Task: estimate the PBEsol result for Ge3Si3P8 in Pm.
Answer: D_calc 3.101 g/cm³, mean NN distance 2.268 Å, a-axis length 9.512 Å, cell parameter along the b axis 3.626 Å, unit-cell edge length c 9.623 Å and β (conventional cell) 117.5 degrees

Q: What does PBE give for MgKF3 fluoroperovskite ((001) plane strained biaxially by +1.2%)?
A: The lowest Γ-point phonon frequency excluding acoustic modes (imaginary reported as negative) is 136.8 cm^-1, the ⟨ε_∞⟩ is 2.043, the directionally averaged long-wavelength refractive index is 1.429 and the birefringence (n_e − n_o) is -0.002.
When unstrained MgKF3 (Pm-3m) is measured, the refractive index is 1.392 (at 589 nm). When unstrained MgKF3 (cubic perovskite, Pm-3m) is measured, the electronic permittivity is 2.04.

Task: estimate the PET-OMat-S (machine-learned potential) result for ordered Si0.25Ge0.75 in P63mc, No. 186.
Answer: formation energy 0.02 eV atom⁻¹

Q: What does GFN1-xTB (tight binding) give for ordered Sn0.125Si0.875C in P3m1, No. 156 (-3% axial strain in the [11-20] direction)?
A: The volume per atom is 11.3 A^3/atom.

Q: What does SCAN give for InGaBAs3 in P3m1?
A: The density of states N(E) averaged over approximately E_F ± 0.2 eV is 0.035 states/eV per atom.

Q: What does LDA (VWN) give for MoZnCa2O6 in I4/m, No. 87 (remark: doubtful)?
A: The hole effective mass m_h* harmonically averaged over directions is 7.090 mₑ.

Q: What does r2SCAN give for a two-dimensional (2D) nanosheet of InI?
A: The conduction band minimum below the vacuum level is 2.53 eV.

Q: What does PBE give for CdGeAs4C2 in P-6m2, No. 187?
A: The density of states N(E) averaged over approximately E_F ± 0.2 eV is 0.373 states/eV per atom.

Task: estimate the PBE result for ZrMnAu in C2/m.
Answer: density of states N(E) averaged over approximately E_F ± 0.2 eV 0.802 states/eV per atom, spin polarization around the Fermi energy 2.43 % and maximum spin magnetic moment on a single atom 3.133 μ_B

Q: What does PBEsol give for Ag3Co3Fe2 in P4mm, No. 99 (under uniaxial strain of +1.5% in the [001] direction, other dimensions fixed)?
A: The total magnetic moment per atom is 1.29 μB per atom.

Q: What does PBEsol give for TiSrO3 in P63/mmc, No. 194 (-1% axial strain in the [1-100] direction)?
A: The hole effective mass m_h* harmonically averaged over directions is 1.619 mₑ, the energy relative to the unstrained structure is 0.275 meV per atom and the uniaxial tensile stress (negative in compression) is -1.535 GPa.

Task: estimate the PET-OMat-S (machine-learned potential) result for CaCO3 in Pnma, No. 62 ((010) plane strained biaxially by +2%).
Answer: energy relative to the unstrained structure 2.953 meV per atom and mean in-plane stress σ_∥ (positive = tensile) 1.786 GPa

Task: estimate the LDA result for LiBiF6 in R-3.
Answer: volume per atom 12.0 A^3/atom
As measured, it has a volume of 13.55 Å³/atom (diffraction).

Task: estimate the r2SCAN result for zinc-blende AlP in F-43m, No. 216 (-1.6% axial strain in the [110] direction) (remark: without LO-TO splitting).
Answer: ω_max(Γ) 445 cm^-1
In experiments on unstrained AlP (F-43m), the zone-centre TO phonon is 13.2 THz, or 440.3 cm⁻¹.

Q: What does PBE give for Si2N2O in Cmc21, No. 36 (-2% axial strain in the [100] direction)?
A: The maximum distance from Si to its first-shell neighbors is 1.739 Å and the average Poisson strain is 0.432 %.

Task: estimate the PBE result for Mg2GaAl3O8 in C2/m (-0.8% biaxial strain in the (100) plane).
Answer: a-axis length 10.03 Å, cell parameter along the b axis 5.711 Å, unit-cell edge length c 5.795 Å, D_calc 3.994 g/cm³, mean NN distance 1.862 Å and shortest bond length from Ga to its first coordination sphere 1.974 Å